Calculated properties

## CaSiS3 (Pm-3m)
MACE-MPA-0 (machine-learned potential) results
incompressibility: 69 GPa

## Ba3SiAlSn2 (Imm2), on the lattice of Ba3GaAlSn2
r2SCAN results
incompressibility: 30 GPa

## tetragonal Hf4MnFe3 (P4/mmm)
PET-OMat-S (machine-learned potential) results
incompressibility: 166 GPa

## cubic Pd7Cd (Fm-3m)
PBEsol results
incompressibility: 186 GPa

## hexagonal Cs2WO3 (P-62c)
r2SCAN results
incompressibility: 22 GPa

## cubic Y6Ga2O (Fm-3m)
r2SCAN results
incompressibility: 66 GPa

## cubic VMnFeGa (P-43m)
SevenNet-0 (machine-learned potential) results
incompressibility: 184 GPa

## triclinic C12H10I2CdN2O4 (P-1)
rVV10 results
incompressibility: 13 GPa

## cubic NbW2 (Fd-3m)
PET-OMAD-S (machine-learned potential) results
incompressibility: 247 GPa

## Y4Ni3Pt (P4/mmm)
MACE-MPA-0 (machine-learned potential) results
incompressibility: 88 GPa

## rhombohedral Ag2AlGaO4 (R-3m)
HSE12s results
incompressibility: 171 GPa

## CdTe (R-3m)
rev-vdW-DF2 results
incompressibility: 22 GPa
measured: CdTe (zincblende, F-43m): bulk modulus = 42 GPa (powder, high-pressure XRD)